Calculated properties

crystal, space group, system, lab value, functional, remark, result
Ca2TiRuO6, P4/mmm, -, -, DFT-PBEsol, -, magnetization M 0.0 Bohr magnetons per atom
Sc3InN4, R-3m, -, -, PET-OMAD-S (machine-learned potential), -, mean atomic volume 11 Å^3/atom
ScGeSbTe4, R3m, "antimony-site magnesium (MgSb), 1 in 4", -, rVV10, -, density of electronic states g(E) within roughly 0.4 eV on either side of the Fermi level 0.139 states/eV per atom
TiSiC2, P3m1, "silicon-site indium (InSi) (site 2 of 3), 1 in 9", -, SevenNet-l3i5 (machine-learned potential), -, ΔE_sub 2.8 eV
Sr2TiMnO6, P4/mmm, -, -, DFT-PBEsol, not the ground state, mean atomic volume 11 Å^3/atom
chalcopyrite MgGeP2 (110) surface, -, 4.1 Å film, "bulk MgGeP2 (sphalerite, F-43m): band gap = 2.0 eV", HSE06@PBE, -, calculated direct band gap 2.154 eV
SnGe4SiN8, C2/m, "Ga substituting for Ge (4-fold site), 1 in 8", -, WC, "doubtful: the moment doesn't fit the electron count, so bands are partly filled on this k-mesh", total spin magnetic moment of the cell 0.871 μ_B; maximum site-projected spin moment 0.045 μ_B
CrVSe2Te2, P-6m2, "neutral Te-on-Cr antisite, 24-atom cell", -, rev-vdW-DF2, -, density of electronic states g(E) within roughly 0.4 eV on either side of the Fermi level 0.726 states/eV per atom; spin polarization near the Fermi level -1.70 %; total spin magnetic moment of the cell 6.92 μ_B; maximum site-projected spin moment 1.204 μ_B
ZrSn2SSe5, P3m1, "tin-site bismuth (BiSn) (site 2 of 2), 1 in 8", -, PET-OMat-S+D3(BJ) (machine-learned potential), -, ΔE_sub 0.9 eV
PtCu3Al6, P3m1, "neutral aluminum on the copper site (AlCu) (site 2 of 3), 30-atom cell", -, DFT-PBEsol, -, density of electronic states g(E) within roughly 0.4 eV on either side of the Fermi level 0.275 states/eV per atom
CdMn3Se4, P3m1, under +2.4% of biaxial strain in the (0001) plane, -, PBEsol0, -, calculated largest eigenvalue gap in the neighborhood of the Fermi level 2.165 eV; calculated E_LUMO − E_HOMO 2.165 eV; maximum site-projected spin moment 4.543 μ_B
PbCdSnTe3, P3m1, "(11-20) surface, 4.4 Å film", -, AM05, -, ionization energy 4.8 eV
Ru2RhPt, Pmm2, "ruthenium-site gold (AuRu) (next to 2 Pt, 4 Rh and 6 Ru), 25% Au", -, DFT-PBEsol, -, density of electronic states g(E) within roughly 0.4 eV on either side of the Fermi level 1.397 states/eV per atom
CoAuIn4 (11-20) surface, R-3m, 4.5 Å film, -, DFT-r2SCAN, -, work function φ 4.1 eV
AlAg, P4/mmm, "neutral silver on the aluminum site (AgAl) (next to 12 Al), 24-atom cell, Ag-rich", -, DFT-PBE, doubtful, formation enthalpy 0.1 eV
NiSi (010) surface, Pmmn, 6.6 Å film, -, DFT-r2SCAN, -, density of electronic states g(E) within roughly 0.2 eV on either side of the Fermi level 0.334 states/eV per atom
C5Si7, P3m1, -, -, DFT-PBEsol, -, a 3.124 Å; lattice parameter c 16.57 Å
Ru5Ni, Pmn21, -, -, PET-OMat-S (machine-learned potential), -, G_Hill 150.2 GPa; polycrystalline Young's modulus (Hill) 382.1 GPa; Poisson's ratio ν_H in the Hill approximation 0.272; polycrystalline P-wave velocity 6.405 km s⁻¹; polycrystalline transverse sound velocity 3.586 km s⁻¹; Debye temperature Θ_D from the average sound velocity 500.8 K
AgCuAl2, R3m, "(11-20) surface, 4.3 Å film", -, DFT-PBE, -, mean distance to the closest neighbouring atom 2.538 Å; vertical distance between the film's topmost and bottommost nuclei 2.888 Å; shortest interatomic distance 2.416 Å
Au2WS4, P-42m, "free-standing 2D crystal, 1 layer", -, MACE-MPA-0+D3(BJ) (machine-learned potential), -, cleavage energy 0.5 J/m^2
AuCuSb2 (10-10) surface, P-3m1, 7.4 Å film, -, DFT (LDA), doubtful, density of electronic states g(E) within roughly 0.2 eV on either side of the Fermi level 0.293 states/eV per atom
PbSn3O4, Pmm2, "free-standing 2D crystal, 1 layer", -, MACE-MPA-0+D3(BJ) (machine-learned potential), -, cleavage energy 0.6 J/m^2
TiTaC2 (11-20) surface, R-3m, 9.3 Å film, -, RPBE, doubtful: it includes the strain energy of another functional's geometry, E_surf 3.3 J/m^2
Mg2Zn2SeTe3, Pm, -, -, PET-OMAD-S (machine-learned potential), -, formation energy -0.6 eV/atom
Pb3GeSi3C5, P3m1, "lead-site bismuth (BiPb) (site 1 of 3), 1 in 9", -, PBE+D3(BJ), -, calculated E_LUMO − E_HOMO 0.000 eV
TaMoS4, P-6m2, "Nb substituting for Mo, 1 in 4", -, vdW-DF-cx, doubtful, density of electronic states g(E) within roughly 0.4 eV on either side of the Fermi level 0.458 states/eV per atom
SrPd2Ge2, I4/mmm, -, -, DFT (LDA), -, density of electronic states g(E) within roughly 0.2 eV on either side of the Fermi level 0.560 states/eV per atom
ScInN2, C2/m, -, -, DFT-PBE, -, mean atomic volume 12 Å^3/atom
PtGe4 (101) surface, P4/nbm, 5.7 Å film, -, DFT-PBEsol, -, E_surf 0.8 J/m^2
GaAlO3 (11-20) surface, R3c, 9.9 Å film, "GaAlO3 (alloy, R-3c): band gap = 6.45 eV (film, XPS energy-loss onset)", HSE06@PBE, -, calculated direct band gap 3.787 eV
C49 TiSi2, -, "titanium-site tantalum (TaTi), 1 in 10", -, DFT-r2SCAN, -, ΔE_sub 0.7 eV
cubic GaAs (110) surface, -, 8.0 Å film, "ionisation energy = 5.5 eV (zinc blende, single crystal, (110) face, cleaved in UHV)", DFT-r2SCAN, -, ionization energy 5.2 eV